First-principles data

Formula & Symmetry & Functional & Remark & Atomic volume [Å³/atom] & lab value \\
\hline
aluminum chloride oxide & #59 & BLYP & it relaxed far from the starting structure & 25 & volume = 16.71 Å³/atom (diffraction) \\
BT4 & #59 & r²SCAN0 & - & 12 & - \\
calcium subnitride & #166 & optB88-vdW & - & 23 & volume = 24.02 Å³/atom (298 K, diffraction) \\
lead hafnium oxide & #55 & PBEsol, at 300 K with vibrations, on the crystal relaxed again in that & - & 14 & volume = 13.97 Å³/atom (diffraction) \\
BaSn$_{5}$ & #191 & optB86b-vdW & - & 30 & - \\
titanite-type CaSi2O5 & C2/c & rev-vdW-DF2 & - & 10 & volume = 10.00 Å³/atom (diffraction) \\
Heusler Ni$_{2}$ZrAl & - & AM05 & - & 14 & - \\
Na$_{2}$In$_{2}$SiS$_{6}$ & #9 & r²SCAN0 & - & 25 & volume = 24.43 Å³/atom (293 K, diffraction) \\
BaSm2ZnO5 & Pnma & revPBE & - & 15 & volume = 14.59 Å³/atom (diffraction) \\
rhombohedral Sb2Te3 & R-3m & HSE06 & - & 34 & volume = 31.97 Å³/atom (302 K, diffraction) \\
RuO2 & P42/mnm & AM05 & - & 10 & volume = 10.46 Å³/atom (diffraction) \\
PtHg$_{2}$ & #123 & AM05 & - & 22 & volume = 21.33 Å³/atom (diffraction) \\
Heusler Fe$_{2}$VSn & - & PBE0 & - & 14 & volume = 13.23 Å³/atom (diffraction) \\
half-Heusler ZrNiSn & F-43m & PBE0 & - & 19 & volume = 18.91 Å³/atom (diffraction) \\
NbPt$_{3}$ & #11 & PBE & - & 16 & volume = 15.35 Å³/atom (diffraction) \\
tetrapotassium hexaniobate & #33 & PBE0 & - & 16 & volume = 15.55 Å³/atom (diffraction) \\
antifluorite dirubidium sulfide & #225 & LAK & - & 39 & volume = 37.31 Å³/atom (diffraction) \\
hexagonal Laves phase YOs$_{2}$ & - & PET-OMat (a learned potential that was trained on PBE), at its own relaxed structure and not DFT's & - & 18 & - \\
hexagonal dicerium trioxide & - & HSE06+D3 & - & 15 & Ce2O3 (P321): volume = 15.80 Å³/atom (diffraction) \\
indium metal & #139 & LAK & - & 29 & volume = 25.49 Å³/atom (diffraction) \\
rock-salt CaTe & Fm-3m & B3LYP & - & 34 & volume = 31.93 Å³/atom (diffraction) \\
calcium metavanadate & #12 & r²SCAN0 & - & 14 & - \\
PrNi$_{5}$ & #191 & r²SCAN+D4 & - & 14 & volume = 14.17 Å³/atom (diffraction) \\
Ruddlesden-Popper Ba$_{3}$Zr$_{2}$S$_{7}$ & #136 & LDA & - & 25 & volume = 26.32 Å³/atom (153 K, diffraction) \\
nickelous sulfate & #63 & r2SCAN & - & 11 & volume = 10.68 Å³/atom (diffraction) \\
cubic perovskite potassium trifluoronickelate & - & BEEF-vdW & - & 14 & - \\
9R-barium ruthenium trioxide & #166 & HSE06+D3 & - & 13 & volume = 13.78 Å³/atom (diffraction) \\
rhombohedral lanthanum aluminium oxide & #167 & vdW-DF-cx & - & 11 & volume = 11.05 Å³/atom (diffraction) \\
hafnium indium carbide MAX phase & - & r²SCAN+rVV10 & - & 17 & - \\
gallium bromide & #14 & OFR2 & - & 32 & volume = 32.76 Å³/atom (diffraction) \\
thallium vanadium sulfide & #217 & PBEsol & - & 26 & volume = 26.41 Å³/atom (diffraction) \\
caesium manganese bromide & #194 & PBE+U & - & 36 & volume = 32.76 Å³/atom (diffraction) \\